First-principles data

Li4Re4O7SeF16 in Pm by HSE → theoretical band gap 2.25 eV
Cd3SiO5 in P4/nmm, (101) surface by r2SCAN+rVV10 → electron affinity χ from a semilocal functional 4.79 eV, ionisation energy I at the semilocal level 6.33 eV
Ra$_2$TeF$_2$ in I4/mmm by r2SCAN+rVV10 → net magnetization 0.00 μ_B/atom
niobium vanadium tin silicide (Nb$_4$VSn$_2$Si) in I4/mcm by GGA-PBEsol → density 8.35 g/cc, Fermi-level density of states 0.59 per eV per atom
elpasolite CLLC by r2SCAN+rVV10 → net magnetization 0.00 μ_B/atom
intermetallic La$_3$Mg$_3$Ni$_2$Au in P-62m, compare: mixture by PBEsol against the same mixture → energy above the competing phase assemblage at the GGA-PBEsol level 9 meV/atom
B2 CdY by GGA-PBE → volume 26.4 Å^3/atom [measured: volume 25.72 Å³/atom (diffraction)]
900 °C-grown Ge with 10^20.2/cm³ Ga doping by our DFT code (r2SCAN) → log10 p (cm^-3) 20.20, solute supersaturation Δμ -0.615 eV
copper mercury telluride (CuHg$_3$Te$_4$) in P-43m, (110) face by GGA-PBE → γ$_{surf}$ 0.18 J/m^2
intermetallic NiPtAl$_2$ in P2$_1$ by r²SCAN → density 9.56 g/cc, energy above the convex hull of competing phases 20 meV/atom, E$_{coh}$ per atom 5.25 eV atom⁻¹, Fermi-level density of states 0.20 per eV per atom
intermetallic Ca$_2$MgNi$_2$ in R-3 by GGA-PBE → density 3.37 g/cc, energy above the convex hull of competing phases 64 meV/atom, E$_{coh}$ per atom 3.06 eV atom⁻¹, Fermi-level density of states 0.52 per eV per atom
TaO$_5$As in Pca2$_1$, neutral missing oxygen atom, O-rich by r²SCAN → defect formation enthalpy ΔH$_f$ 2.28 eV
BST50 in R3m by r²SCAN → density 5.54 g/cc, energy above the convex hull of competing phases 9 meV/atom, E$_{coh}$ per atom 6.45 eV atom⁻¹
VPbO$_3$Cl in C2/m by HSE → theoretical band gap 2.68 eV [measured: VPbO3Cl (Pnma): band gap 2.25 eV (powder, diffuse reflectance)]
ErFe2B2 in I4/mmm by r²SCAN (remark: 4f moments left out) → max. atomic moment 1.84 Bohr magnetons, μ_0M_s 0.67 T, magnitude of the spin polarisation of the Fermi-level density of states 28 %, energy of the lowest non-ferromagnetic order relative to the ferromagnetic state 9 meV per magnetic atom
barium yttrium indium telluride (Ba$_2$YInTe$_5$) in Cmc2$_1$ by HSE → theoretical band gap 1.40 eV [measured: band gap 1.36 eV (powder, diffuse reflectance)]
calcium gallate in P2$_1$/m by r²SCAN → density 4.92 g/cc, E$_{coh}$ per atom 5.17 eV atom⁻¹
CAN-type AlAsO4 at 310 K and 1 bar by PBE-D3(BJ) → energy relative to quartz 12.6 kJ/mol per T
intermetallic LaNb$_3$Mo in P4/nmm, no spin by GGA-PBE → density 8.18 g/cc, E$_{coh}$ per atom 6.19 eV atom⁻¹, Fermi-level density of states 1.46 per eV per atom
barium yttrium magnesium oxide (BaY$_2$MgO$_5$) in Immm by TASK → theoretical E$_g$^dir − E$_g$ (TASK) 0.00 eV
Ba2AuGe in Pmma, (001) surface by GGA-PBE → γ$_{surf}$ 0.26 J/m^2
lanthanum chromium nitride (La$_3$Cr$_2$N$_6$) in C2/m by r²SCAN → max. atomic moment 1.53 Bohr magnetons, μ_0M_s 0.09 T, magnitude of the spin polarisation of the Fermi-level density of states 14 %, energy of the lowest non-ferromagnetic order relative to the ferromagnetic state -13 meV per magnetic atom
Bi$_2$OS$_2$ in P4/nmm by r2SCAN+rVV10 → E$_{exfol}$ 37.2 meV/Å², E$_{exf}$ (no vdW term) 19.3 meV/Å²
intermetallic LiLaBi in P6$_3$/mmc, (10-11) face by r²SCAN → dissociative adsorption barrier of gas-phase NH$_3$ (r2SCAN) 0.00 eV, r2SCAN activation energy for dissociation of adsorbed NH$_3$ 0.60 eV, r2SCAN transition-state energy for NH$_3$ dissociation -0.21 eV, ΔE$_{ads}$ of undissociated NH$_3$ at the r²SCAN level -0.81 eV, E$_{FS}$(NH$_3$ dissociation, adjacent fragments, r²SCAN) -2.67 eV
GaYGeO$_5$ in Pbam by r²SCAN → density 5.90 g/cc, energy above the convex hull of competing phases -11 meV/atom, E$_{coh}$ per atom 5.76 eV atom⁻¹
intermetallic NiIn$_2$ in Fm-3m by r²SCAN → density 8.17 g/cc, energy above the convex hull of competing phases 11 meV/atom, E$_{coh}$ per atom 3.34 eV atom⁻¹, Fermi-level density of states 0.43 per eV per atom
CeN$_2$H$_2$ in P2$_1$/m by r2SCAN+rVV10 → density 5.64 g/cc, energy above the convex hull of competing phases 48 meV/atom, E$_{coh}$ per atom 4.63 eV atom⁻¹
Si(111) surface with 2/3 ML H and 1/3 ML SiH$_3$ at a strain of −1% by VASP (PBE) → reaction energy for surface grafting -0.00787 eV per site, electron affinity 4.06 eV
nickel dioxide in Pnnm, (101) face, no spin by r²SCAN → γ$_{surf}$ 1.67 J/m^2
intermetallic LiMgHfPd in P4/nmm by GGA-PBEsol → formation energy -0.41 eV atom⁻¹
K3ScV2O8 in P-3m1 by NEVPT2 → energy of the ⁴T2 crystal-field band of trivalent chromium 1.78 eV, Cr³⁺ ⁴T1(F) band energy 2.74 eV
tetragonal potassium azide by r2SCAN+rVV10 → formation energy -0.25 eV atom⁻¹ [measured: formation enthalpy -0.33 kcal/mol]